DFT results

We ran HSE06 hybrid DFT on cubic SnSSe [F-43m] and found that its calculated band gap E_g is 1.48 eV. In the lab, SnSSe (alloy, P-3m1) shows a band gap of 1.59 eV (nanostructure, diffuse reflectance). We ran HISS on the (010) surface of Cd5Se3Te2 [R3m] (8.8 Å film) and found that its calculated band gap E_g is 2.43 eV. In experiments on CdSe0.6Te0.4 (hexagonal, P63mc), the band gap is 1.55 eV (film, optical absorption).